Simulation summary

In3P2As (P3m1, trigonal) by SevenNet-l3i5 (machine-learned potential) => lowest zone-center optical phonon frequency (negative if imaginary) 48.64 1/cm
HfSnS4, sheet by PBE => calculated electronic band gap 0.4 eV
YAlN2 (P3m1, trigonal), biaxial ε_∥ = -2.4%, (0001) plane by PBEsol => electron effective mass 0.31 m_0
HfTiSi4 (Amm2, orthorhombic), -1% axial strain in the [001] direction by PBE => distance from Hf to its farthest first-shell neighbor 2.994 angstrom, average Poisson strain 0.209 %
Fe5Co2PdNi2 (P4/mmm, tetragonal), +0.75% axial strain in the [001] direction by PBE => average Poisson strain -0.312 %
cristobalite-type BPO4 (I-4) by r2SCAN => lowest zone-center optical phonon frequency (negative if imaginary) 238.3 1/cm
ZrTaMn (Imma, orthorhombic) by PBEsol (remark: doubtful: it includes the strain energy of another functional's geometry) => E_f -0.1 eV atom⁻¹
Zr2S2SeTe (P3m1, trigonal) by PBE+D3(BJ) => cell volume per atom 24 A^3/atom
InGa2As3 (I-4m2, tetragonal), biaxial ε_∥ = -0.8%, (001) plane by RPBE => lowest zone-center optical phonon frequency (negative if imaginary) 56.67 1/cm
WRuO4 (Cmmm, orthorhombic), biaxial ε_∥ = -3%, (010) plane by PBEsol => calculated electronic band gap 0.0 eV
GeSi2 (P3m1, trigonal), +1% axial strain in the [0001] direction by HSE06@PBE => calculated direct band gap 1.972 eV
VPt2Se4Te2 (C2/m), -1.6% uniaxial strain along [010] by PBE+D3(BJ) => cell parameter a 6.680 angstrom, lattice parameter b 11.01 angstrom, lattice parameter c 5.273 angstrom, D_calc 8.674 g cm⁻³, average nearest-neighbor distance 2.552 angstrom, shortest Se–neighbor distance in the first coordination shell 2.511 angstrom
CdGeI4 (Pm), -0.75% uniaxial strain along [010] by HSE06@PBE => calculated electronic band gap 2.5 eV
hafnium germanate (I41/a, tetragonal), under 20 GPa pressure by r2SCAN => cell parameter a 4.750 angstrom, lattice parameter c 10.16 angstrom, D_calc 9.130 g cm⁻³, average nearest-neighbor distance 1.803 angstrom, shortest Hf–neighbor distance in the first coordination shell 2.085 angstrom, distance from Hf to its farthest first-shell neighbor 2.175 angstrom [expt.: HfGeO4 (scheelite, I41/a) at ambient pressure: a = 4.85, c = 10.5 Å]
hafnium zirconate (P-4m2, tetragonal), biaxial ε_∥ = -1.5%, (001) plane by PBE => E(ε) − E(0) 9.391 meV atom⁻¹, ⟨σ_∥⟩ (tension positive) -8.615 GPa
rock-salt RbF (Fm-3m) by PW91 => cell volume per atom 23 A^3/atom [expt.: volume 22.43 Å³/atom (diffraction)]